Calculated properties

Calculations on BaSrAl2Ge2 (P-3m1) with r²SCAN yield an enthalpy of formation of -0.56 eV/atom.
Calculations on VRuIr6 (P4/mmm) with r²SCAN yield an enthalpy of formation of -0.25 eV/atom.
Calculations on Zr2Nb3Si4 (P21/c) with r²SCAN yield an enthalpy of formation of -0.92 eV/atom.
Calculations on AgMnCl4 (C2/c) with r2SCAN+U+rVV10 yield an enthalpy of formation of -1.03 eV/atom.
Experimentally, CsPbI3 (Pnma) has a formation enthalpy of -538.9 kJ/mol, or -1.117 eV/atom (solution calorimetry in DMSO). With r2SCAN+rVV10, we obtain for gamma-CsPbI3 (Pnma) an enthalpy of formation of -1.17 eV/atom.
Calculations on Y2Ag7Al3 (P2/m) with r²SCAN yield an enthalpy of formation of -0.27 eV/atom.
Calculations on CeNiPuO6 (P-31c) with r2SCAN+U yield an enthalpy of formation of -2.58 eV/atom.
When Gd2Fe17 (R-3m) is measured, the formation enthalpy is -0.0238 eV per atom (at 298 K, by solution calorimetry). With r²SCAN, we obtain for rhombohedral Gd2Fe17 (R-3m) an enthalpy of formation of 0.00 eV/atom.